## Th3Ru2Al4 (P-6)
r2SCAN results
formation energy: -0.60 eV/atom

## potassium metatitanate (Cmcm, no. 63)
r2SCAN results
volume: 15.8 Å³/atom

## Sr2YbIn2H2 (I4/mmm, no. 139)
r2SCAN results
density: 5.64 g/cm³
energy above competing phases: 13 meV/atom
cohesive energy: 2.77 eV/atom
states at Fermi level: 0.43 per eV per atom

## Li2Tl2SiO4 (P21, no. 4)
r2SCAN results
volume: 15.7 Å³/atom

## La3Al (Pm-3m, no. 221)
r2SCAN results
formation energy: -0.22 eV/atom

## KNa4Sb4 (Immm)
r2SCAN+rVV10 results
formation energy: -0.41 eV/atom

## BaAlSi (P-6m2, no. 187)
rev-vdW-DF2 results
magnetic moment: 0.00 μB/atom

## Cs2NiP2 (Cmcm, no. 63)
r2SCAN results
volume: 30.1 Å³/atom

## Cs2LiPS4 (C2/c, no. 15), temperature: 300
Boltzmann equation in r2SCAN results
mean lattice thermal conductivity in r2SCAN at 300 K: 0.55 W/(m K)
lattice thermal conductivity in its worst direction at 300 K by the Boltzmann equation in r2SCAN: 0.40 W/(m K)
ratio of the best direction's lattice thermal conductivity to the worst's at 300 K by the Boltzmann equation in r2SCAN: 1.77
mean width of the phonons, as a share of their frequency, at 300 K by the Boltzmann equation in r2SCAN: 5.2 %
share of the lattice thermal conductivity that is tunnelling between modes at 300 K by the Boltzmann equation in r2SCAN: 19 %

## TiClF3 (I4mm, no. 107)
rev-vdW-DF2 results
formation energy: -2.97 eV/atom

## Na5(HPO4)(PO4) (Pmn21)
r2SCAN results
static dielectric constant: 5.2

## MgZn12 (I4/mmm)
r2SCAN results
formation energy: -0.01 eV/atom

## CaPb2GeS4 (R-3m)
HSE06 results
computed band gap: 1.23 eV

## LuScS2 (R-3m, no. 166)
r2SCAN results
resistivity at 300 K: 35.6 μΩ cm

## CaZn(SCN)4 (P-1, no. 2)
r2SCAN results
electronic permittivity: 3.18
lowest optical vibration at Γ: -48 cm⁻¹
highest vibration at Γ, with the longitudinal shift: 2217 cm⁻¹

## RbBiO2 (R-3m, no. 166)
r2SCAN results
electronic permittivity: 5.02
lowest optical vibration: -101 cm⁻¹
highest vibration at Γ, with the longitudinal shift: 419 cm⁻¹

## Li2CuAl3 (P63/mmc, no. 194)
r2SCAN, from the optical spectrum results
plasma energy of the free electrons: 4.58 eV

## In2Zr(BO3)2 (R-3)
HSE06 results
formation energy: -2.32 eV/atom

## YPt2In (Fm-3m, no. 225)
r2SCAN results
formation energy: -0.99 eV/atom

## BaNi2Sb2 (I4/mmm)
r2SCAN+rVV10 results
computed band gap: 0.00 eV

## Sr2ZnTeO6 (I4/m)
HSE06 results
computed band gap: 3.46 eV
lab value: Sr2ZnTeO6 (C2/m): band gap 4.14 eV (powder, 298 K, diffuse reflectance)

## Cs2Sn2S3 (I213, no. 199)
HSE06 results
computed least direct gap: 1.64 eV

## GeNF (Pca21, no. 29)
r2SCAN+D4 results
magnetic moment: 0.00 μB/atom

## CaBiI (I4/mmm, no. 139)
r2SCAN, for the best-conducting or the mean polarisation results
remark: above a zero of ε1 at 2.42 eV that is too damped to count
energy of the lowest plasmon for the best-conducting or the mean polarisation: 15.08 eV